{"formula": "Mo3Se8W", "sg": "Pm, #6", "xc": "r²SCAN+rVV10", "remark": "doubtful: it includes the strain energy of another functional's geometry", "ΔE relative to the R3m configuration [meV/atom]": 0.524}
{"formula": "GaIn2Sb3", "sg": "C2/m, #12", "xc": "PET-OMat-S (machine-learned potential)", "volume [Å³/atom]": 27.9}
{"formula": "Cu2STe", "sg": "R3m, #160", "case": "under 4.5 GPa", "xc": "MS1", "DOS within ~0.4 eV of EF [states/eV per atom]": 0.650}
{"formula": "CdHg3Zn3Te7", "sg": "R3m", "case": "+2.4% biaxial strain in the (0001) plane, other dimensions held", "xc": "r2SCAN meta-GGA", "calculated direct gap Eg,dir [eV]": 0.222}
{"formula": "fcc Co", "xc": "DFT (PBEsol)", "elastic stiffness constant C12 [GPa]": 199.0, "elastic stiffness constant C44 [GPa]": 165.5, "max. atomic spin moment ms [μ_B]": 1.618, "VRH Poisson's ratio": 0.296, "polycrystalline longitudinal elastic wave velocity vl [km/s]": 6.495, "vt (polycrystal) [km/s]": 3.498, "observed": "C12 160 GPa (298 K), C44 92 GPa (298 K), Poisson's ratio 0.337 (β (fcc), 298 K); Co (P63/mmc): longitudinal speed of sound 5.88 km/s (293 K), transverse speed of sound 3.1 km/s (293 K); Co (cubic close-packed (fcc), nanocrystalline, Fm-3m): ordered moment 1.8 μB (film, 21.6 nm, for Co, 300 K, SQUID magnetometry)"}
{"formula": "AgMg4Pd2Rh", "sg": "R-3m, #166", "xc": "DFT (PBEsol)", "volume [Å³/atom]": 15.7}
{"formula": "NaNbO6W", "sg": "P-421m, #113", "case": "biaxial ε∥ = +0.5%, (001) plane", "xc": "PET-MAD-S 1.6 (machine-learned potential)", "E_strained − E_unstrained [meV/atom]": 0.506, "average in-plane stress (σxx + σyy)/2 (tensile > 0) [GPa]": 1.298}
{"formula": "AsCa4ClSe2", "sg": "I4/mmm, #139", "xc": "DFT-LDA", "remark": "doubtful", "average electron effective mass [m₀]": 0.37}
{"formula": "Co4Ni5Ru", "sg": "P3m1, #156", "xc": "PET-OMat-S (machine-learned potential)", "elastic stiffness constant C44 [GPa]": 72.33, "VRH Poisson's ratio": 0.299, "polycrystalline longitudinal elastic wave velocity vl [km/s]": 5.758, "vt (polycrystal) [km/s]": 3.081, "Debye temperature ΘD from the average sound velocity [K]": 457.7}
{"formula": "Ba2WAuO6", "sg": "C2/m", "xc": "BEEF-vdW", "remark": "doubtful: it includes the strain energy of another functional's geometry", "E_form [eV atom⁻¹]": -2.14}
{"formula": "Ga2AlAsSe3", "sg": "Cm", "xc": "HSE06 hybrid DFT", "volume [Å³/atom]": 24.7}
{"formula": "C20H18", "sg": "C2, #5", "case": "biaxial ε∥ = +3.6%, (001) plane", "xc": "r²SCAN+rVV10", "calculated VBM–CBM gap [eV]": 3.14}
{"formula": "CoNb2Ta5", "sg": "Imm2, #44", "xc": "MACE-MPA-0 (machine-learned potential)", "volume [Å³/atom]": 17.3}
{"formula": "PSeU", "sg": "P4/nmm, #129", "xc": "DFT (PBEsol)", "elastic stiffness constant C13 [GPa]": 71.48, "elastic stiffness constant C33 [GPa]": 122.6, "elastic stiffness constant C44 [GPa]": 40.69, "max. atomic spin moment ms [μ_B]": 1.820, "VRH Poisson's ratio": 0.301, "polycrystalline longitudinal elastic wave velocity vl [km/s]": 4.102, "observed": "ordered moment 1.4 μB (ZrSiS type, for U)"}
{"formula": "Cs3H3MoO3", "sg": "R3, #146", "xc": "HSE06 hybrid DFT", "volume [Å³/atom]": 20.7}
{"formula": "AsSc4SnTe2", "sg": "P2/m, #10", "xc": "HSE06 hybrid DFT", "lowest zone-centre optic mode frequency (negative when imaginary) [cm⁻¹]": 71.77}
{"formula": "AuGa12PtSr2", "sg": "I4/mmm, #139", "xc": "DFT (PBEsol)", "volume [Å³/atom]": 19.4}
{"formula": "Cr4Co2CAs", "sg": "P-3m1", "xc": "PET-OMat-S (machine-learned potential)", "volume [Å³/atom]": 11.3}
{"formula": "Co2Ni9Pd", "sg": "P4/mmm, #123", "xc": "SCAN+rVV10", "total magnetic moment per atom [μB/atom]": 0.89}
{"formula": "Co3NiSi8", "sg": "Cmmm, #65", "case": "biaxial ε∥ = -0.8%, (001) plane", "xc": "r2SCAN meta-GGA", "longest Co–neighbour distance in the first coordination sphere [Å]": 2.299, "εzz (z normal to the (001) plane) [%]": 0.668}
{"formula": "CrNbTaTiW4", "sg": "R-3m, #166", "case": "100% unlike-species pairs, R-3m ordering", "xc": "r2SCAN meta-GGA", "density ρ [g/cm³]": 14.53, "mean NN distance [Å]": 2.641, "cell length a [Å]": 4.496, "c-axis lattice parameter [Å]": 43.45}
{"formula": "NaBa2O6At", "sg": "Fm-3m", "case": "-2.4% uniaxial strain along [001]", "xc": "DFT (PBEsol)", "calculated direct gap Eg,dir [eV]": 1.064}
{"formula": "AlFeMnV", "sg": "F-43m, #216", "xc": "DFT (PBEsol)", "DOS within ~0.2 eV of EF [states/eV per atom]": 0.712, "⟨vF⟩ [10⁵ m/s]": 2.112, "spin polarization P close to the Fermi level [%]": -80.75, "modulus of rigidity (Hill average) [GPa]": 127.0, "isotropic Young's modulus in the Voigt–Reuss–Hill (VRH) scheme [GPa]": 320.6, "elastic stiffness constant C11 [GPa]": 372.6}
{"formula": "Fe6InSn", "sg": "P4/mmm, #123", "xc": "DFT (PBEsol)", "density ρ [g/cm³]": 9.062, "mean NN distance [Å]": 2.564, "cell length a [Å]": 4.197, "c-axis lattice parameter [Å]": 5.916, "average In-site bond length (8 nearest neighbors) [Å]": 2.575}